Simulation summary

With PET-OMat-S (machine-learned potential), we obtain for tetragonal CrCoPt$_{6}$ (space group P4mm) a second-order elastic constant C$_{44}$ of 109.3 GPa, a Poisson's ratio (Voigt–Reuss–Hill average) of 0.318, a longitudinal wave speed c$_{L}$ in a polycrystal of 4.145 km/s, a shear sound speed (polycrystalline) of 2.140 km/s and an elastic Debye temperature θ$_{D}$ of 291.0 K.
With WC, we obtain for monoclinic CaWSe$_{4}$ (space group P2/c) (remark: doubtful: the gap is so narrow that the bands may be crossed or inverted) a calculated smallest valence-to-conduction band gap at the same k-point of 0.327 eV.
With r²SCAN, we obtain for cubic MnIr$_{2}$Zn (space group Fm$\bar{3}$m) (remark: not the ground state) a density of states N(E) averaged over approximately E$_{F}$ ± 0.2 eV of 0.726 states/eV per atom, an average v$_{F}$ of 3.216 10⁵ m/s, a spin polarization ratio near the Fermi energy of 78.67 % and a highest spin magnetic moment among all atomic sites of 3.344 μ_B.
With PBEsol, we obtain for TiNb2Ru4Al (space group R3m) (R3m order with 50% unlike pairs) a cell volume per atom of 14.6 Å3/atom.
With BLYP+D3, we obtain for SeO2 (space group P42/mbc) (+4.5% shear strain between [110] and [001]) a calculated bandgap of 3.31 eV.
With HSE06+D3(BJ), we obtain for Se (space group C2/c) (remark: doubtful: the cell may not be fully relaxed) a calculated bandgap of 1.77 eV. When Se (hexagonal, P3121) is measured, the band gap is 1.74 eV (300 K).
With PBEsol, we obtain for orthorhombic Hf$_{2}$ZrNi$_{4}$Si$_{4}$ (space group Immm) a density of states N(E) averaged over approximately E$_{F}$ ± 0.4 eV of 0.376 states/eV per atom, a Voigt–Reuss–Hill shear modulus of 120.2 GPa, an E$_{Hill}$ of 297.4 GPa, a Poisson's ratio (Voigt–Reuss–Hill average) of 0.237, a longitudinal wave speed c$_{L}$ in a polycrystal of 6.325 km/s and a shear sound speed (polycrystalline) of 3.713 km/s.
Calculations on trigonal Lu$_{9}$Al$_{3}$SO$_{2}$ (space group P$\bar{3}$m1) with PBEsol yield a cell volume per atom of 20.3 Å3/atom.
With r²SCAN, we obtain for orthorhombic CaMgTi$_{4}$O$_{8}$ (space group Amm2) an E$_{f}$ of -3.14 eV atom⁻¹.
Calculations on Rb2NiBr5 (space group I4mm) with HSE06 (remark: doubtful: it includes the strain energy of another functional's geometry) yield an E$_{f}$ of -1.28 eV atom⁻¹.
Calculations on hexagonal TaAu$_{2}$ (space group P6/mmm) with OFR2 yield an E$_{f}$ of -0.07 eV atom⁻¹.
With DD-PBE0, we obtain for triclinic C$_{32}$H$_{34}$N$_{2}$O$_{2}$S$_{2}$ (space group P$\bar{1}$) (at 3 gigapascals) a calculated bandgap of 1.89 eV.
Calculations on NaCaTiBiO6 (space group F-43m) with r²SCAN yield a cell volume per atom of 12.7 Å3/atom.
With HSE06, we obtain for trigonal Pb$_{3}$Cl$_{2}$Br$_{4}$ (space group P$\bar{3}$m1) a calculated bandgap of 3.45 eV.
With PBEsol, we obtain for A15 Cr$_{3}$Ir a cell volume per atom of 12.1 Å3/atom. In the lab, Cr3Ir (Pm-3n) shows a volume of 12.71 Å³/atom (diffraction).
With PBEsol, we obtain for Cr2O (space group Pbcn) (on the lattice of Cr2N) an elastic Debye temperature θ$_{D}$ of 549.1 K.